* rhombohedral SrLi$_{4}$CTe(11$\bar{2}$0) surface (R3m), 10.6-Å-thick slab: DFT (LDA) (remark: doubtful: the cells may differ in a second way, such as a distortion that only some of them made, so their differences needn't come from the stated change) calculated band gap 0.2 eV
* YAlO$_{3}$, thin (11$\bar{2}$0)-oriented layer, ≈11-Å-thick layer with the outermost O substituted by S, indices in the ordered crystal's lattice basis: HSE06@PBE calculated band gap 4.6 eV
* monoclinic MgZnCl$_{4}$ (C2/m), 2D form, 1L nanosheet: HSE06@PBE calculated band gap 6.1 eV
* calcite CaCO3 (R-3c): PBE+D3 calculated band gap 5.1 eV
* HfSSe (C2/m), sheet, 2 layers: PBE+D3(BJ) calculated band gap 0.5 eV
* trigonal Hg$_{2}$Zn$_{2}$S$_{3}$Se(11$\bar{2}$0) surface (P3m1), 8.2-Å-thick slab: DFT-PBE calculated band gap 1.3 eV
* rutile-type SiO$_{2}$(100) surface, 10.6-Å-thick slab: HSE06@PBE calculated band gap 6.5 eV [experimental value: bulk SiO2 (P42/mnm): optical gap = 8.75 eV (single crystal, 290 K, optical absorption threshold)]
* tetragonal GeSc$_{2}$S$_{4}$ (I$\bar{4}$m2): DFT-HSE06 calculated band gap 0.7 eV
* zinc-blende AlAs (F-43m), (110) surface, 14.1 Å film: DFT-PBEsol calculated band gap 0.7 eV [experimental value: bulk AlAs (F-43m): band gap = 2.13 eV (indirect)]
* orthorhombic NbGa$_{3}$ (Fmmm): WC calculated band gap 0.0 eV
* monoclinic In$_{3}$Al$_{3}$Ga$_{2}$As$_{8}$ (Pm): DFT-r2SCAN calculated band gap 1.3 eV
* tetragonal CsKAgBiI$_{2}$Br$_{4}$ (I$\bar{4}$m2): HSE06@PBE calculated band gap 1.6 eV
* ZrSSe (P3m1), sheet, 2 layers: HSE06@PBE calculated band gap 1.4 eV [experimental value: ZrSSe (P-3m1): band gap = 1.46 eV (single crystal, n-type, approximate)]
* rhombohedral KO$_{3}$Br(11$\bar{2}$0) surface (R3m), 8.9-Å-thick slab: PBEsol+D3 calculated band gap 4.1 eV
* tetragonal Ag$_{2}$InGaSe$_{4}$(100) surface (I$\bar{4}$), 6.0-Å-thick slab: DFT-PBEsol calculated band gap 0.6 eV [experimental value: bulk AgGa0.5In0.5Se2 (alloy, I-42d): band gap = 1.4 eV (optical transmission edge)]
* SnSb2Te4 (R-3m): HSEsol calculated band gap 0.3 eV
* cuprite Cu$_{2}$O: PBEsol0 calculated band gap 2.7 eV [experimental value: band gap = 2.1 eV (298 K)]
* monoclinic ZrVNi$_{4}$(100) surface (C2/m), 7.8-Å-thick slab: DFT-PBEsol calculated band gap 0.0 eV
* rhombohedral AlGa$_{3}$AsP$_{3}$ (R3m): PBE0@PBE calculated band gap 2.6 eV
* rhombohedral SiGe (R3m): GLLB-SC calculated band gap 0.7 eV [experimental value: Si0.5Ge0.5 (alloy, amorphous): optical gap = 1.45 eV (film, hydrogenated a-Si,Ge:H, about 50 at.% Ge, glow discharge, Tauc plot)]
* tetragonal PbMgO$_{2}$(100) surface (P4/nmm), 8.0-Å-thick slab: DFT-PBE calculated band gap 0.4 eV
* PtAl$_{2}$, thin (110)-oriented layer, ca. 8 Å thick, outermost aluminum exchanged for indium: DFT-r2SCAN calculated band gap 0.0 eV
* monoclinic Ge$_{2}$Si$_{3}$ (C2/m): DFT-PBEsol calculated band gap 0.4 eV
* 2H-PbI$_{2}$, 2D form, 3-layer-thick film: PBE0@PBE calculated band gap 3.7 eV [experimental value: bulk PbI2 (P-3m1): band gap = 2.53 eV (low temperature, exciton energy plus binding energy, exciton spectroscopy)]
* Cu3Al (Pmmn), (100) surface, 6.4 Å film: revPBE calculated band gap 0.0 eV
* cubic Zn$_{3}$CdTe$_{4}$ (P$\bar{4}$3m): DFT-HSE06 calculated band gap 2.1 eV
* orthorhombic Pb$_{2}$ZrTiO$_{6}$ (Pmm2): DFT-r2SCAN calculated band gap 2.7 eV
* monoclinic Zn$_{2}$SnSiO$_{6}$ (Cm): DFT-HSE06 calculated band gap 3.6 eV
* monoclinic Na$_{3}$Y$_{3}$Se$_{5}$S (Cm): HSE06@PBE calculated band gap 2.9 eV
* trigonal Pb$_{2}$SSe (P3m1): SCAN calculated band gap 1.3 eV [experimental value: PbS0.5Se0.5 (alloy, Fm-3m): band gap = 0.33 eV (300 K)]
* Ag6AsPS8 (Pm): DFT-PBE calculated band gap 0.6 eV
* AlP, (110) film, about 10 Å thick, with N for the outermost P: DFT-PBEsol calculated band gap 0.3 eV